## HfNi2Si2 [#139]
optB88-vdW results
formation energy per atom: -0.69 eV per atom

## GaAlPSb [P3m1]
vdW-DF3-opt2 results
formation energy per atom: -0.28 eV per atom

## Ru2IrSi3 [P4/mmm]
TM results
formation energy per atom: -0.66 eV per atom

## Ba4Li3AgSb4 [Imm2]
r2SCAN+rVV10 results
formation energy per atom: -1.09 eV per atom

## YLuRu4Ge2Si2 [#38]
PBEsol results
formation energy per atom: -0.78 eV per atom

## rock-salt InP
RPA@r2SCAN results
formation energy per atom: -0.07 eV per atom
observed: InP (F-43m): formation enthalpy = -88.7 kJ/mol (298 K)

## BaGa2Te4 [#66]
PBEsol results
formation energy per atom: -0.76 eV per atom

## AgAlGeO4 [#82]
PBEsol results
formation energy per atom: -1.79 eV per atom

## SnPb3Ge4Si4 [#1]
LAK results
remark: doubtful: it includes the strain energy of another functional's geometry
formation energy per atom: 0.24 eV per atom

## Ba2Zn4Bi3P [#21]
r2SCAN results
formation energy per atom: -0.44 eV per atom

## HfSiO4 [#11]
PBEsol results
formation energy per atom: -3.13 eV per atom
observed: HfSiO4 (I41/amd): formation enthalpy = -2050 kJ/mol (powder, 298 K, drop solution calorimetry)

## Al3InS4Se2 [#8]
SevenNet-0 (machine-learned potential) results
formation energy per atom: -0.89 eV per atom

## NaCdPS4 [I-4]
MACE-MPA-0 (machine-learned potential) results
formation energy per atom: -0.59 eV per atom

## NaIF6 [R-3]
r2SCAN results
formation energy per atom: -2.00 eV per atom

## WRh7 [#225]
r2SCAN results
formation energy per atom: -0.11 eV per atom

## TaIr2Cu [#123]
LDA results
formation energy per atom: -0.41 eV per atom